First-principles data

- rock-salt CrN (space group Fm-3m): r2SCAN (remark: not the ground state) mean carrier speed at the Fermi energy 2.783 10⁵ m/s, DOS spin polarization near E<sub>F</sub> 72.93 %, max. atomic spin moment m<sub>s</sub> 2.870 μB; vs measured: ordered moment 2.4 μB (for Cr, in the orthorhombic phase below the Néel point, by neutron diffraction)
- PbGe<sub>15</sub> (space group No. 156): PET-OMat-S (machine-learned potential) heat of formation 0.06 eV/atom
- InSn (space group No. 194): MACE-MPA-0 (machine-learned potential) atomic volume 29.7 Å3/atom
- L10 NiFe, -0.75% uniaxial strain along [001]: PBE density of electronic states g(E) within roughly 0.2 eV on either side of the Fermi level 0.634 states/eV per atom, mean carrier speed at the Fermi energy 4.580 10⁵ m/s, DOS spin polarization near E<sub>F</sub> -48.64 %, max. atomic spin moment m<sub>s</sub> 2.689 μB, E<sub>strain</sub> 0.503 meV/atom, uniaxial tensile stress (negative in compression) -1.570 GPa; vs measured: unstrained Fe0.5Ni0.5 (alloy, Fm-3m): ordered moment 2.54 μB (single crystal, for Fe, 300 K, disordered, neutron scattering)
- Li<sub>2</sub>Eu<sub>3</sub>Ni<sub>6</sub> (space group No. 229): PBE+U atomic volume 16.7 Å3/atom
- rock-salt NbN, at 2.5 GPa: rev-vdW-DF2 (remark: doubtful) density of electronic states g(E) within roughly 0.2 eV on either side of the Fermi level 0.454 states/eV per atom
- β-Mn2V2O7 (space group C2/m): PBE+U atomic volume 13.3 Å3/atom; vs measured: volume 12.85 Å³/atom (diffraction)
- PtTa<sub>4</sub>C<sub>4</sub>Sn (space group No. 156): PBEsol heat of formation 0.14 eV/atom
- Heusler TmAu<sub>2</sub>In (space group No. 225): PBEsol bulk elastic modulus 92 GPa
- Ni<sub>3</sub>Fe (space group No. 166), +1% biaxial strain in the (0001) plane: PBEsol total magnetic moment per atom 1.09 μB per atom; vs measured: unstrained Fe0.25Ni0.75 (Pm-3m): saturation moment per atom 1.22 μB (single crystal, 300 K, atomically ordered, volume magnetization)
- ScGa<sub>2</sub>Al<sub>2</sub>N<sub>5</sub> (space group No. 2): PET-OMat-S+D3(BJ) (machine-learned potential) atomic volume 9.4 Å3/atom
- BN (space group No. 225): LDA (VWN) (remark: doubtful: it includes the strain energy of another functional's geometry) structural energy difference relative to the P63/mmc form 1652 meV/atom
- Al<sub>3</sub>PAsSb (space group No. 8): PBEsol electron effective mass m* 0.32 m_e
- Sc<sub>3</sub>GaAlN<sub>5</sub> (space group No. 107), -1.5% biaxial strain in the (001) plane: MACE-MPA-0+D3(BJ) (machine-learned potential) atomic volume 10.3 Å3/atom
- Ta<sub>2</sub>MoC<sub>3</sub> (space group No. 12), -1.5% uniaxial strain along [001]: PBEsol atomic volume 10.6 Å3/atom
- YTaO<sub>4</sub> (space group No. 115), at 9 GPa: PBE cell parameter a 3.547 angstrom, unit cell dimension c 5.304 angstrom, D<sub>calc</sub> 8.309 g/cc, nearest-neighbor distance averaged over all atoms 2.097 angstrom, shortest O–X distance (X in the first shell) 2.025 angstrom, largest O–ligand distance in the first coordination shell 2.544 angstrom; vs measured: YTaO4 (phase not stated) at ambient pressure: density 7.5 g/cm³ (Nb-activated phosphor)